Simulation summary

| Formula | Symmetry | Theory | Remark | Heat of formation [eV atom⁻¹] | observed |
|---|---|---|---|---|---|
| Si3TaTi2 | Pmmm | r2SCAN meta-GGA | - | -0.38 | - |
| Sn4GeSi3 | Cm | r2SCAN+rVV10 | - | 0.12 | - |
| LaSeF | P63mc | DFT (PBEsol) | - | -2.85 | - |
| ordered LiBa0.5Ca0.5Sb0.75As0.25 | Cm | DFT-LDA | doubtful: it includes the strain energy of another functional's geometry | -1.01 | - |
| ordered Mg0.2Hg0.8S0.8Se0.2 | R3m | r2SCAN meta-GGA | - | -0.48 | - |
| Al2O6PbZr | P-3m1 | TM | - | -2.59 | - |
| ordered HgSe0.25Te0.75 | Pmm2 | HSE06 hybrid DFT | - | -0.28 | - |
| Cr8GaMg | P-1 | HSE06 hybrid DFT | - | 1.00 | - |
| AlAsIn2P2 | P-3m1 | r2SCAN+rVV10 | doubtful: it includes the strain energy of another functional's geometry | -0.18 | - |
| CaN2O4Ta2Zn | I-42m | DFT (PBEsol) | - | -1.94 | - |
| Sr2AlTaO6 | P4/mmm | HSE06 hybrid DFT | doubtful: it includes the strain energy of another functional's geometry | -3.16 | - |
| HgSeTe2Zn2 | P3m1 | DFT (PBEsol) | - | -0.35 | - |
| AlIn6P7 | I-4m2 | SOGGA11 | doubtful: it includes the strain energy of another functional's geometry | -0.27 | - |
| Au2NbZn3 | P4/mmm | DFT (PBEsol) | - | -0.17 | - |
| V2SSeTe2 | P3m1 | r2SCAN+rVV10 | - | -0.72 | - |
| AgGaMn2Te4 | I-42m | HSE06 hybrid DFT | - | -0.57 | - |
| GaKSn | P63/mmc | WC | - | -0.24 | - |
| BiInS5Sr2 | Cmc21 | SG4 | - | -1.20 | - |
| Cu2S3Si | Imm2 | PET-OMAD-S (machine-learned potential) | - | -0.49 | - |
| Al2GaGe3P3S3 | P31m | HSE06+D3(BJ) | - | -0.50 | - |
| Ba4O3Te | Pm-3m | HSE06 hybrid DFT | doubtful: it includes the strain energy of another functional's geometry | -1.92 | - |
| PdAgZnIn | F-43m | DFT (PBEsol) | - | -0.27 | - |
| SrAgPd2Ga | I-4m2 | PET-OMAD-S (machine-learned potential) | - | -0.43 | - |
| Cu2Sn2YZr | P-6m2 | DFT-LDA | - | -0.54 | - |
| AlGa2Zn9 | P-1 | PET-OMat-S (machine-learned potential) | doubtful: it relaxed to a cell whose proportions differ from the given one's by over 8% | 0.02 | - |
| AgIrSc2 | Fm-3m | HSE06 hybrid DFT | doubtful: it includes the strain energy of another functional's geometry | -0.75 | - |
| KCdP | P-6m2 | PET-OMAD-S (machine-learned potential) | - | -0.33 | - |
| AuInSc | F-43m | DFT-LDA | - | -0.60 | - |
| In3SbSe2 | I4/mmm | DFT (PBEsol) | - | -0.33 | - |
| O4SiZn2 | I-42m | PBEsol+D3(BJ) | doubtful: it includes the strain energy of another functional's geometry | -2.08 | O4SiZn2 (R-3): formation enthalpy = -1643 kJ/mol, or -2.433 eV/atom (298 K, Kubaschewski's thermochemical tables) |
| MgCu2In | Fm-3m | DFT (PBEsol) | - | -0.09 | - |
| Pt4Ti | I4/m | optPBE-vdW | - | -0.61 | - |